{"formula": "cubic Ca2MgWO6", "sg": "Fm-3m", "xc": "MACE-MPA-0 (machine-learned potential)", "volume [Å^3/atom]": 12.3, "expt.": "Ca2MgWO6 (P21/c): volume 11.60 Å³/atom (293 K, diffraction)"}
{"formula": "orthorhombic CdS", "sg": "Cmc21", "xc": "vdW-DF-cx", "calculated bandgap [eV]": 1.30, "expt.": "CdS (P63mc): band gap 2.58 eV (at 1.3 K)"}
{"formula": "rock-salt CaO", "case": "-0.8% uniaxial strain along [111]", "xc": "DFT (PBE)", "volume [Å^3/atom]": 14.1, "expt.": "unstrained CaO (Fm-3m): volume 13.92 Å³/atom (298 K, diffraction)"}
{"formula": "zinc-blende BAs", "case": "at 9 GPa", "xc": "GW (G₀W₀@PBE)", "calculated bandgap [eV]": 1.72, "expt.": "BAs (zincblende, F-43m) at ambient pressure: band gap 1.83 eV (single crystal, UV-Vis transmission)"}
{"formula": "fluorite-type BaF2", "case": "at 8 GPa", "xc": "DFT (PBEsol)", "lowest Γ-point phonon frequency excluding acoustic modes (imaginary reported as negative) [cm⁻¹]": 235.0, "directionally averaged lattice thermal conductivity κ_L at 300 K [W/m·K]": 21.40, "directionally averaged lattice thermal conductivity at 300 K without isotope scattering [W/m·K]": 21.56, "expt.": "BaF2 (Fm-3m) at ambient pressure: thermal conductivity 0.109 W/(cm K) (single crystal, 305 K)"}
{"formula": "NaCl-type CaSe", "case": "+2% biaxial strain in the (001) plane", "xc": "DFT (PBE)", "volume [Å^3/atom]": 27.4}
{"formula": "LuNi2 Laves phase", "sg": "Fd-3m", "xc": "revPBE", "density of states within about 0.2 eV of the Fermi energy [states/eV per atom]": 0.709}
{"formula": "tetragonal Co2ZrSi2", "sg": "I4/mmm", "xc": "SCAN", "volume [Å^3/atom]": 13.1}
{"formula": "rutile SnO2", "case": "started as Pnnm", "xc": "rev-vdW-DF2", "ΔE relative to the rutile structure [meV/atom]": 0.000}
{"formula": "thortveitite-type In2Si2O7", "xc": "DFT (PBEsol)", "G_H [GPa]": 63.27, "Hill Young's modulus E_H [GPa]": 167.9, "Γ-point frequency of the computational cell's topmost phonon branch [cm⁻¹]": 1131, "ν (Hill average)": 0.327, "isotropic aggregate V_P [km/s]": 7.026, "transverse acoustic velocity v_T in polycrystalline form [km/s]": 3.564}
{"formula": "IrPtAg2", "sg": "P4/mmm", "xc": "revTPSS", "density of states within about 0.2 eV of the Fermi energy [states/eV per atom]": 1.013, "average Fermi velocity [10⁵ m/s]": 3.989, "spin polarization ratio near the Fermi energy [%]": -14.22, "largest local spin magnetic moment μ_spin [μ_B]": 0.617, "Drude plasma energy ħω_p averaged over directions [eV]": 6.574, "ω_p (basal plane) [eV]": 7.432}
{"formula": "tetragonal BPSe4", "sg": "I-4", "xc": "MACE-MPA-0 (machine-learned potential)", "formation energy [eV/atom]": -0.05}